Task: estimate the DFT (PBE) result for VNbO4 [Cmmm] (-0.5% biaxial strain in the (100) plane).
Answer: cell length a 6.635 Å, b lattice parameter 6.698 Å, lattice constant c 2.986 Å, ρ_calc 5.201 g cm⁻³, average distance from each atom to its closest neighbor 1.996 Å and shortest Nb–X distance (X in the first shell) 2.007 Å

Task: estimate the DFT (PBEsol) result for CuPt-ordered In0.5Ga0.5Sb (under uniaxial strain of +1% in the [11-20] direction).
Answer: cell length a 4.465 Å, lattice constant c 21.89 Å, ρ_calc 5.603 g cm⁻³, average distance from each atom to its closest neighbor 2.694 Å, shortest In–X distance (X in the first shell) 2.779 Å and first-shell In bond distance (max.) 2.819 Å

Task: estimate the PBE+U result for Cr2SrSi2O8 [#165].
Answer: cell length a 5.257 Å and lattice constant c 16.37 Å

Q: What does DFT (PBEsol) give for VTa3O10 [#6] ((001)-plane biaxial strain: -1.6%)?
A: The cell length a is 3.817 Å, the b lattice parameter is 3.730 Å, the lattice constant c is 12.88 Å, the ρ_calc is 6.829 g cm⁻³, the average distance from each atom to its closest neighbor is 1.856 Å and the shortest Ta–X distance (X in the first shell) is 1.871 Å.

Q: What does DFT (r2SCAN) give for TiTaCoAl3 [Amm2]?
A: The cell length a is 3.948 Å, the b lattice parameter is 3.682 Å, the lattice constant c is 12.14 Å, the ρ_calc is 6.938 g cm⁻³, the average distance from each atom to its closest neighbor is 2.633 Å and the shortest Ta–X distance (X in the first shell) is 2.719 Å.

Q: What does DFT (PBEsol) give for ordered In0.2Ga0.8As [#119] ((110)-plane biaxial strain: -3%)?
A: The cell length a is 4.058 Å, the lattice constant c is 27.93 Å, the ρ_calc is 5.557 g cm⁻³, the average distance from each atom to its closest neighbor is 2.449 Å, the shortest In–X distance (X in the first shell) is 2.572 Å and the first-shell In bond distance (max.) is 2.572 Å.

Q: What does DFT (PBEsol) give for BiFeTa2O8 [Cm] (+2% uniaxial strain along [010])?
A: The cell length a is 12.57 Å, the b lattice parameter is 3.936 Å, the lattice constant c is 6.207 Å, the ρ_calc is 8.162 g cm⁻³, the average distance from each atom to its closest neighbor is 1.990 Å and the shortest O–X distance (X in the first shell) is 1.911 Å.

Task: estimate the DFT (PBEsol) result for WMoRu6 [P-6m2] (+1% biaxial strain in the (0001) plane).
Answer: cell length a 5.495 Å, lattice constant c 4.290 Å, ρ_calc 13.12 g cm⁻³, average distance from each atom to its closest neighbor 2.667 Å, shortest Ru–X distance (X in the first shell) 2.666 Å and first-shell Ru bond distance (max.) 2.755 Å

Q: What does DFT (PBEsol) give for AlInCdO4 [#160]?
A: The cell length a is 3.321 Å, the lattice constant c is 27.00 Å, the ρ_calc is 6.149 g cm⁻³, the average distance from each atom to its closest neighbor is 1.997 Å, the shortest O–X distance (X in the first shell) is 1.844 Å and the first-shell O bond distance (max.) is 2.211 Å.

Task: estimate the DFT (PBE) result for YbNaSe2 [#166] (under uniaxial strain of -1% in the [1-100] direction).
Answer: cell length a 4.050 Å, lattice constant c 21.04 Å, ρ_calc 5.863 g cm⁻³, average distance from each atom to its closest neighbor 2.875 Å, shortest Yb–X distance (X in the first shell) 2.825 Å and first-shell Yb bond distance (max.) 2.836 Å
As measured, unstrained YbNaSe2 (R-3m) has a = 4.057, c = 20.772 Å (298 K, diffraction).

Task: estimate the DFT (r2SCAN) result for BaMnSb2 [I4/mmm] (+1.5% uniaxial strain along [110]).
Answer: cell length a 4.503 Å, lattice constant c 24.66 Å, ρ_calc 5.790 g cm⁻³, average distance from each atom to its closest neighbor 3.071 Å, shortest Mn–X distance (X in the first shell) 2.774 Å and first-shell Mn bond distance (max.) 2.774 Å
In the lab, unstrained BaMnSb2 (I4/mmm) shows a = 4.53, c = 24.34 Å (diffraction).

Q: What does rev-vdW-DF2 give for VMoO5 [P4/n] (+1.2% biaxial strain in the (001) plane)?
A: The cell length a is 6.673 Å, the lattice constant c is 4.257 Å, the ρ_calc is 3.975 g cm⁻³, the average distance from each atom to its closest neighbor is 1.736 Å, the shortest V–X distance (X in the first shell) is 1.619 Å and the first-shell V bond distance (max.) is 1.619 Å.
Measurements on unstrained VMoO5 (P4/n) find a = 6.608, c = 4.265 Å (diffraction).

Task: estimate the DFT (PBEsol) result for PtCo3Rh [#160] ((0001)-plane biaxial strain: +1.6%).
Answer: cell length a 2.654 Å, lattice constant c 30.83 Å, ρ_calc 12.58 g cm⁻³, average distance from each atom to its closest neighbor 2.491 Å, shortest Co–X distance (X in the first shell) 2.421 Å and first-shell Co bond distance (max.) 2.654 Å

Task: estimate the DFT (PBEsol) result for ScInO3 [#194].
Answer: cell length a 3.425 Å, lattice constant c 12.51 Å, ρ_calc 5.429 g cm⁻³, average distance from each atom to its closest neighbor 2.079 Å, shortest In–X distance (X in the first shell) 2.226 Å and first-shell In bond distance (max.) 2.226 Å

Task: estimate the DFT (PBE) result for In4N3As [#38] ((010)-plane biaxial strain: +2%).
Answer: cell length a 3.783 Å, b lattice parameter 7.505 Å, lattice constant c 11.02 Å, ρ_calc 6.118 g cm⁻³, average distance from each atom to its closest neighbor 2.274 Å and shortest As–X distance (X in the first shell) 2.544 Å

Task: estimate the DFT (PBEsol) result for SnAuPtGe7 [#1].
Answer: cell length a 5.996 Å, b lattice parameter 6.006 Å, lattice constant c 6.017 Å, ρ_calc 8.982 g cm⁻³, average distance from each atom to its closest neighbor 2.617 Å and shortest Ge–X distance (X in the first shell) 2.560 Å

Q: What does DFT (PBE) give for Sn2K2AsSb [#156]?
A: The cell length a is 4.330 Å, the lattice constant c is 13.05 Å, the ρ_calc is 4.013 g cm⁻³, the average distance from each atom to its closest neighbor is 3.060 Å, the shortest Sn–X distance (X in the first shell) is 2.811 Å and the first-shell Sn bond distance (max.) is 2.904 Å.

Q: What does DFT (r2SCAN) give for PbTiBa2O6 [#38]?
A: The cell length a is 8.159 Å, the b lattice parameter is 5.951 Å, the lattice constant c is 6.013 Å, the ρ_calc is 7.119 g cm⁻³, the average distance from each atom to its closest neighbor is 2.131 Å and the shortest Ba–X distance (X in the first shell) is 2.822 Å.

Q: What does DFT (PBE) give for Zr2Co4Si5 [#72]?
A: The cell length a is 7.392 Å, the b lattice parameter is 15.57 Å and the lattice constant c is 5.106 Å.

Task: estimate the DFT (PBE) result for Ga7P4As2Sb [#160] (under uniaxial strain of +1.5% in the [0001] direction).
Answer: cell length a 4.003 Å, lattice constant c 69.98 Å, ρ_calc 4.534 g cm⁻³, average distance from each atom to its closest neighbor 2.435 Å, shortest Sb–X distance (X in the first shell) 2.577 Å and first-shell Sb bond distance (max.) 2.707 Å

Q: What does rev-vdW-DF2 give for ZnFeSe2 [P-4m2] (-2% uniaxial strain along [001])?
A: The cell length a is 3.984 Å, the lattice constant c is 5.268 Å, the ρ_calc is 5.545 g cm⁻³, the average distance from each atom to its closest neighbor is 2.480 Å, the shortest Se–X distance (X in the first shell) is 2.480 Å and the first-shell Se bond distance (max.) is 2.480 Å.

Q: What does PBE+U give for SrCa3CrO6 [C2/c]?
A: The cell length a is 10.41 Å, the b lattice parameter is 8.962 Å, the lattice constant c is 6.382 Å and the interaxial angle β in the conventional cell is 91.70 deg.

Q: What does DFT (PBEsol) give for AlGaSc2N4 [#123]?
A: The cell length a is 3.060 Å, the lattice constant c is 8.717 Å, the ρ_calc is 4.935 g cm⁻³ and the average distance from each atom to its closest neighbor is 2.137 Å.

Q: What does PBE+U give for Eu2OI2 [#72]?
A: The cell length a is 7.718 Å, the b lattice parameter is 12.90 Å and the lattice constant c is 6.492 Å.
In experiments on Eu2OI2 (Ibam), a = 7.428, b = 13.071, c = 6.489 Å (single crystal, single-crystal diffraction, on the paper's own axes).

Q: What does PBE+D3(BJ) give for AuBr [P42/ncm] (+1.2% biaxial strain in the (001) plane)?
A: The cell length a is 4.256 Å, the lattice constant c is 12.15 Å, the ρ_calc is 8.358 g cm⁻³, the average distance from each atom to its closest neighbor is 2.478 Å, the shortest Br–X distance (X in the first shell) is 2.478 Å and the first-shell Br bond distance (max.) is 2.478 Å.
When unstrained AuBr (P42/ncm) is measured, a = 4.296, c = 12.146 Å (diffraction). When unstrained AuBr (phase not stated) is measured, the density is 7.9 g/cm³.

Task: estimate the DFT (PBEsol) result for NiPt2IrSi4 [#6] ((010)-plane biaxial strain: +0.5%).
Answer: cell length a 5.407 Å, b lattice parameter 3.486 Å, lattice constant c 5.925 Å, ρ_calc 11.20 g cm⁻³, average distance from each atom to its closest neighbor 2.369 Å and shortest Pt–X distance (X in the first shell) 2.406 Å

Task: estimate the DFT-LDA result for TiSi5N8 [#82].
Answer: cell length a 6.521 Å, lattice constant c 6.496 Å, ρ_calc 3.610 g cm⁻³, average distance from each atom to its closest neighbor 1.741 Å, shortest Si–X distance (X in the first shell) 1.716 Å and first-shell Si bond distance (max.) 1.765 Å

Q: What does DFT (PBEsol) give for Ta6NbC7 [R-3m] (at 6 GPa)?
A: The cell length a is 3.125 Å, the lattice constant c is 53.57 Å, the ρ_calc is 13.88 g cm⁻³, the average distance from each atom to its closest neighbor is 2.207 Å, the shortest Nb–X distance (X in the first shell) is 2.217 Å and the first-shell Nb bond distance (max.) is 2.217 Å.

Q: What does DFT (PBEsol) give for ordered Mg0.5Cd0.5Te [#160] ((0001)-plane biaxial strain: +0.75%)?
A: The cell length a is 4.613 Å, the lattice constant c is 22.20 Å, the ρ_calc is 4.773 g cm⁻³, the average distance from each atom to its closest neighbor is 2.799 Å, the shortest Te–X distance (X in the first shell) is 2.792 Å and the first-shell Te bond distance (max.) is 2.822 Å.

Task: estimate the DFT (r2SCAN) result for ordered Na0.5Li0.5Pd3 [#12] ((001)-plane biaxial strain: +1%).
Answer: cell length a 8.955 Å, b lattice parameter 3.923 Å, lattice constant c 7.666 Å, ρ_calc 9.163 g cm⁻³, average distance from each atom to its closest neighbor 2.703 Å and shortest Li–X distance (X in the first shell) 2.671 Å

Q: What does DFT (PBEsol) give for Al2BiLaO6 [#132]?
A: The cell length a is 5.308 Å, the lattice constant c is 7.618 Å, the ρ_calc is 7.702 g cm⁻³, the average distance from each atom to its closest neighbor is 2.016 Å, the shortest Al–X distance (X in the first shell) is 1.900 Å and the first-shell Al bond distance (max.) is 1.904 Å.

Task: estimate the DFT (r2SCAN) result for Be3HgS2Se2 [#25] ((010)-plane biaxial strain: +2%).
Answer: cell length a 3.724 Å, b lattice parameter 3.642 Å, lattice constant c 11.13 Å, ρ_calc 4.946 g cm⁻³, average distance from each atom to its closest neighbor 2.246 Å and shortest Be–X distance (X in the first shell) 2.173 Å